C₇H₆FN₃O₄S₂ (space group P1), (001) in-plane biaxial strain of +1.2% by HSE06+D3 (remark: doubtful) -> hole mass (harmonic mean over directions) 6.512 m_e
V₃Hf₂N₅ (space group P6̄m2) by SevenNet-l3i5 (machine-learned potential) -> elastic constant C44 69.97 GPa, Poisson's ratio (Hill average) 0.356, longitudinal speed of sound in a polycrystal 6.551 km/s, transverse speed of sound in a polycrystal 3.097 km/s, elastic Debye temperature 479.9 K
InBP2 (space group P3m1), -0.75% biaxial strain in the (0001) plane by DFT-r2SCAN -> strain normal to the (0001) plane 0.227 %
Ni₂Ge (space group P6̄2m) by r²SCAN+rVV10 -> volume 11.6 Å³/atom
ScCl₃ (space group Pmmn) by HSE06+D3 -> volume 27.1 Å³/atom [observed: ScCl3 (R-3): volume = 26.11 Å³/atom (293 K, diffraction)]
Al2SnTe (space group I-42d), on the lattice of Al2SnSe by DFT-PBEsol (remark: doubtful: two programs disagree under PBEsol) -> electron effective mass 0.33 m_e
Ga₂Si₂S₇ (space group C2/m) by DFT-r2SCAN -> mean distance from the S site to its first shell of neighbours 2.144 Å
Cs₂SeS₂ (space group Cmc2₁) by rSCAN -> theoretical smallest direct gap 1.458 eV
Cd2Al3 (space group P-3m1) by rMS-RPBEl -> volume 21.4 Å³/atom
GaZnMn₂ (space group P4/mmm) by WC -> magnetic moment 1.29 μB/atom
C16H4Cl4N4 (space group P-1), at 0.5 GPa by DD-PBE0 -> theoretical band gap 2.91 eV
W₃NbS₄Se₄ (space group Imm2), +2% uniaxial strain parallel to [001] by HSEsol -> theoretical band gap 0.00 eV
Ru₂O₂I₃Br (space group C2) by r²SCAN+rVV10 -> volume 23.5 Å³/atom
In₂ZnGeAs₄ (space group I4̄2m) by DFT-PBEsol -> bulk modulus 61 GPa
ordered Ta₀.₂₅Nb₀.₇₅P₂ (space group P1), (001) in-plane biaxial strain of +2.4% by DFT-HSE06 -> theoretical band gap 0.00 eV
FeKSe₂ (space group C2/c) by DFT-PBEsol -> magnetic moment 0.00 μB/atom
Y₂S₂Te (space group I4/mmm) by MACE-MPA-0 (machine-learned potential) -> lowest optical phonon at the zone centre (negative if imaginary) -81.52 cm⁻¹
Pt₇Mo (space group P6̄m2) by EAM (force field) -> volume 15.3 Å³/atom
PtRh₂Mo (space group Pmm2), +2.25% uniaxial strain parallel to [010] by TPSS -> density of states within about 0.2 eV of the Fermi level 1.094 states/eV per atom, mean Fermi velocity 3.553 10⁵ m/s
Ir₈Si (space group I4/mmm) by DFT-HSE06 -> density of states within about 0.2 eV of the Fermi level 0.790 states/eV per atom
TiSrH₄ (space group R3̄m) by rMS-RPBEl -> formation energy -0.23 eV/atom
MnLaBaO₄ (space group I4mm) by MS-PBEl (remark: doubtful: it includes the strain energy of another functional's geometry) -> formation energy -2.67 eV/atom
Mo₃NbTiTa (space group P2/m) by DFT-r2SCAN -> density of states within about 0.4 eV of the Fermi level 0.941 states/eV per atom
ZnPt₄Hf₂Mg (space group R3̄m) by DFT-r2SCAN -> density of states within about 0.2 eV of the Fermi level 0.459 states/eV per atom